Compound; Symmetry; System; Method; Remark; Volume per atom [A^3/atom]; experiment
ordered Mg₀.₆Cd₀.₂Hg₀.₂Se₀.₂Te₀.₈; Cm, monoclinic; -; GAM; -; 35; -
Cr₂Pt₃ intermetallic; I4/mmm, tetragonal; -; r2SCAN; doubtful: it relaxed to a cell whose proportions differ from the given one's by over 8%; 15; -
C₁₈H₈B₂N₄O₄; P1̄, triclinic; -; HSE06+D3(BJ); -; 11; volume = 11.64 Å³/atom (173 K, diffraction)
Mg₂Cd₃ZnO₆ (magnesium cadmium zinc oxide); P2/m, monoclinic; -; PBEsol; -; 12; -
cubic potassium chlorostannate; -; -; PBEsol; -; 27; volume = 27.45 Å³/atom (diffraction)
W₃TaS₅Te₃; P3m1, trigonal; -2.25% biaxial strain in the (0001) plane; rev-vdW-DF2; -; 20; -
Ga₆NP₄As; P3m1, trigonal; at 7.5 GPa; optPBE-vdW; -; 18; -
Ni5SnP; P4/mmm; -; LDA; -; 12; -
Mg2ScWO6; C2/m; -; PBEsol; -; 11; -
Ca₂NiPdO₆ (calcium nickel palladium oxide); R3, rhombohedral; -; HSE06; -; 12; -
Ti3SnC; Pm-3m; -; SevenNet-l3i5 (machine-learned potential); -; 15; -
V₂NbCo₃ intermetallic; P4/mmm, tetragonal; -; r2SCAN; doubtful: it relaxed to a cell whose proportions differ from the given one's by over 8%; 13; -
Ca3Ga2O6; I4/mmm; -2% uniaxial strain along [100]; PET-OMat-S (machine-learned potential); -; 13; -
ordered In₀.₆Ga₀.₄P; I4̄m2, tetragonal; -; r2SCAN; -; 23; -
Co₃PdTe₈ (cobalt palladium telluride); C2/m, monoclinic; +1.6% uniaxial strain along [010]; r2SCAN; -; 24; -
La2Ir3RhGe4; P-4m2; at 20 GPa; PET-OMat-S (machine-learned potential); -; 17; -
TiRh₂Al intermetallic; P4/mmm, tetragonal; -; PBEsol; -; 14; -
BaCuTe2; P4/nmm; +0.5% biaxial strain in the (001) plane; PBEsol; -; 30; -
Ir₇NiGe₄ (iridium nickel germanide); C2/m, monoclinic; -; HSE06; -; 14; -
ε-Bi2O3; Pccn; -; SevenNet-0 (machine-learned potential); doubtful: it relaxed to a cell whose proportions differ from the given one's by over 8%; 21; volume = 17.62 Å³/atom (293 K, diffraction)
BAlN₂; Pca2₁, orthorhombic; -1.5% biaxial strain in the (001) plane; TPSS; -; 8; -
Rh3Zn; Imm2; +0.75% biaxial strain in the (100) plane; PBEsol; -; 14; -
CaCo₃CuB (calcium cobalt copper boride); P6/mmm, hexagonal; -; PBEsol; -; 12; -
BiSeI (bismuth selenide iodide); P2₁/m, monoclinic; -; optPBE-vdW; -; 38; BiSeI (Pnma): volume = 32.34 Å³/atom (293 K, diffraction)
NiNbO₃ (nickel niobium oxide); R3̄c, rhombohedral; -; PET-OMat-S (machine-learned potential); -; 12; -
Ag₅Au₃ intermetallic; P4/mmm, tetragonal; -; SOGGA11; -; 18; -
ordered PbHgSe₀.₅Te₁.₅; R3̄m, rhombohedral; -; PET-MAD-S 1.6 (machine-learned potential); -; 30; -
TiCr2RuC2; P63/mmc; -; HSE06; doubtful: the cells may be in different spin or electronic states, so their differences needn't come from the stated change; 10; -
ordered LaCuAl₀.₅In₀.₅Ga₂; Pmm2, orthorhombic; -; r2SCAN+rVV10+SOC; -; 20; -
ordered IrSnSe₀.₅S₀.₅; Pc, monoclinic; -2.4% biaxial strain in the (010) plane; HSE06; -; 19; -
Co₃Cu₃Al₂ intermetallic; Amm2, orthorhombic; -; PBEsol; -; 11; -
CsScSe₂ (cesium scandium selenide); Immm, orthorhombic; at 8 GPa; rMS-RPBEl; -; 30; -